compound	symmetry	system	method	remark	result	experiment
perovskite KZnF3	Pm-3m	-	PBE0	-	calculated minimum vertical gap between the valence and conduction bands 8.63 eV	-
rock-salt AgCl	Fm-3m	-	DFT (PBEsol)	-	heat of formation -0.42 eV/atom	formation enthalpy -127.07 kJ/mol (cerargyrite, 298 K)
orthorhombic Ag2SO4	Fddd	-	LAK	-	volume 14.1 Å³ per atom	volume 13.40 Å³/atom (diffraction)
In2 Li2 S6 Si1	Cc	-	vdW-DF2	-	heat of formation -0.96 eV/atom	-
europium boride EuB6	Pm-3m	-	DFT (r2SCAN)	-	spin moment of europium 6.73 Bohr magnetons	-
Mo1 O7 Se1 Zn2	P21	-	HSEsol	-	heat of formation -1.55 eV/atom	-
intermetallic CaMg2Bi2	P-3m1	-	optB88-vdW	-	unit-cell edge length a 4.759 Å; c lattice constant 7.665 Å	a = 4.724 Å (trigonal CaAl2Si2-type, 300 K, powder XRD)
cubic ScF3	-	-	BEEF-vdW	-	bulk modulus K 85 GPa	bulk modulus 61 GPa (290 K, neutron powder diffraction)
CsCl-type YRh	-	using the r²SCAN-relaxed structure	RPA	-	E_coh 5.81 eV/atom	-
YAu3	Pmmn	-	r2SCAN+rVV10	-	volume 19.5 Å³ per atom	-
ilmenite-type CoTiO3	-	-	HSEsol	the highest polar mode's	TO phonon frequency at Γ 709 cm-1	-
β-NaFeO2-type LiInS2	-	-	PBE0	-	volume 22.8 Å³ per atom	volume 22.43 Å³/atom (diffraction)
Pb2NbO2(SeO3)2Cl	P21	-	r2SCAN+rVV10	-	unit-cell edge length a 8.462 Å; lattice parameter b 5.401 Å; c lattice constant 10.696 Å; unit cell parameter beta 111.62 degrees	-
β-PbO2	-	-	r2SCAN+D4	-	heat of formation -1.01 eV/atom	formation enthalpy -277.4 kJ/mol (tetragonal, 298 K)
chromium germanide Cr5Ge3	I4/mcm	-	DFT (PBE)	-	volume 13.1 Å³ per atom	-
bismuth manganese telluride Bi2MnTe4	R-3m	-	optB86b-vdW	-	volume 31.5 Å³ per atom	volume 31.69 Å³/atom (diffraction)
B2 Bi2 O7 Zn1	Pba2	using the r²SCAN-relaxed structure	G0W0@HSE06	-	calculated minimum vertical gap between the valence and conduction bands 4.91 eV	-
cubic Lu2O3	-	-	AM05	-	elastic stiffness coefficient c33 236 GPa; elastic stiffness coefficient c44 79.4 GPa; elastic stiffness coefficient c66 79.4 GPa	-
rock-salt LiCl	-	-	BLYP	-	elastic stiffness coefficient c33 41.1 GPa; elastic stiffness coefficient c44 24.3 GPa; elastic stiffness coefficient c66 24.3 GPa	C44 24.95 GPa (B1, single crystal, 298 K, adiabatic)
Cu3N	Pm-3m	-	hybrid DFT (HSE06)	-	heat of formation 0.20 eV/atom	formation enthalpy 17.8 kcal/mol, or 0.193 eV/atom (298 K)
barium nickel tungsten oxide Ba2NiWO6	Fm-3m	-	DFT (PBE)	-	volume 13.4 Å³ per atom	volume 13.12 Å³/atom (diffraction)
titanium indium carbide Ti2InC	P63/mmc	-	DFT (PBEsol)	the same as without the splitting, since it is a metal in PBEsol	NAC-corrected ω_max at Γ 651 cm-1	-
cubic BaTiO3	Pm-3m	-	MS2	-	volume 12.7 Å³ per atom	volume 12.87 Å³/atom (diffraction)
molybdenum bromide MoBr3	Pmmn	-	hybrid DFT (HSE06)	-	calculated minimum vertical gap between the valence and conduction bands 3.02 eV	-
delta-NaAsSe2	-	r2SCAN+rVV10 optimized structure	r2SCANh	-	calculated minimum vertical gap between the valence and conduction bands 1.73 eV	NaAsSe2 (Pc): band gap 1.75 eV (powder, optical absorption edge)
Na1 P2 S6 Sm1	P21/c	-	DFT (PBEsol)	-	heat of formation -0.96 eV/atom	-
zinc-blende CdS	F-43m	-	revTPSS	-	elastic stiffness coefficient c33 66.6 GPa; elastic stiffness coefficient c44 23.2 GPa; elastic stiffness coefficient c66 23.2 GPa	-
RhSi	P21/c	-	HSEsol	-	volume 12.7 Å³ per atom	volume 13.04 Å³/atom (diffraction)
potassium zinc tin selenide K2ZnSn2Se6	P4/ncc	-	B3LYP	-	calculated band gap 2.78 eV	K2ZnSn2Se6 (tetragonal): band gap 1.71 eV
ZrSeS	P3m1	-	DFT (r2SCAN)	-	heat of formation -1.69 eV/atom	-
α-Bi2Te3	-	r2SCAN+rVV10 optimized structure	DFT (r2SCAN)	-	ε∞ 24.2	electronic permittivity 85 (in the basal plane)
YGa2	P6/mmm	-	HSEsol	-	heat of formation -0.79 eV/atom	formation enthalpy -204 kJ/mol (give or take 0.024, by direct synthesis calorimetry)